{"formula": "Au-Ag-Sn compound Au2AgSn", "sg": "#187", "xc": "PET-OMAD-S (machine-learned potential)", "V/N [Å³ per atom]": 21.1}
{"formula": "antifluorite Rb2Se", "sg": "Fm-3m", "case": "at 4 GPa", "xc": "SCAN", "V/N [Å³ per atom]": 36.3, "lab value": "Rb2Se (Fm-3m) at ambient pressure: volume 42.97 Å³/atom (diffraction)"}
{"formula": "HfN (hafnium(III) nitride)", "sg": "#216", "case": "+2% (110) biaxial strain", "xc": "PET-MAD-S 1.6 (machine-learned potential)", "V/N [Å³ per atom]": 15.0, "lab value": "unstrained HfN (Fm-3m): volume 11.53 Å³/atom (diffraction)"}
{"formula": "Fe-Pt-Ni compound Fe6PtNi5", "sg": "#123", "xc": "EAM (force field)", "V/N [Å³ per atom]": 11.6}
{"formula": "ordered Sc0.6Ga0.4N", "sg": "#12", "xc": "PBEsol", "V/N [Å³ per atom]": 10.5}
{"formula": "Pd3Pt3GeSi2", "sg": "#189", "case": "+1.2% (0001) biaxial strain", "xc": "PET-OMat-S (machine-learned potential)", "V/N [Å³ per atom]": 15.2}
{"formula": "SrPbZrTiO6", "sg": "F-43m", "case": "+1.2% biaxial strain in the (001) plane", "xc": "PBE", "V/N [Å³ per atom]": 13.6}
{"formula": "tetragonal RhTi", "xc": "revTPSS", "V/N [Å³ per atom]": 14.5, "lab value": "volume 14.95 Å³/atom (diffraction)"}
{"formula": "Ga2In4P3Sb3", "sg": "#156", "xc": "PET-OMAD-S (machine-learned potential)", "V/N [Å³ per atom]": 27.8}
{"formula": "MnO (manganous oxide)", "sg": "#166", "case": "-1% (0001) biaxial strain", "xc": "PET-OMat-S (machine-learned potential)", "V/N [Å³ per atom]": 11.4, "lab value": "unstrained MnO (Fm-3m): volume 10.99 Å³/atom (diffraction)"}
{"formula": "Al2GaBAs4", "sg": "#6", "xc": "MACE-MPA-0+D3(BJ) (machine-learned potential)", "V/N [Å³ per atom]": 20.6}
{"formula": "TaNaSO2", "sg": "#123", "case": "-2% (110) biaxial strain", "xc": "LDA", "V/N [Å³ per atom]": 14.5}
{"formula": "antifluorite dipotassium selenide", "xc": "MACE-MPA-0 (machine-learned potential)", "V/N [Å³ per atom]": 38.6, "lab value": "volume 37.69 Å³/atom (diffraction)"}
{"formula": "SiO2 (silicon(IV) oxide)", "sg": "#15", "xc": "MACE-MPA-0+D3(BJ) (machine-learned potential)", "V/N [Å³ per atom]": 14.1, "lab value": "volume 17.22 Å³/atom (diffraction)"}
{"formula": "hafnium titanium silicide Hf4Ti4Si5", "sg": "#65", "case": "+3% (001) biaxial strain", "xc": "MACE-MPA-0 (machine-learned potential)", "remark": "doubtful: it relaxed to a cell whose proportions differ from the given one's by over 8%", "V/N [Å³ per atom]": 18.5}
{"formula": "rubidium manganese telluride RbMnTe2", "sg": "#119", "xc": "PBE", "V/N [Å³ per atom]": 35.3}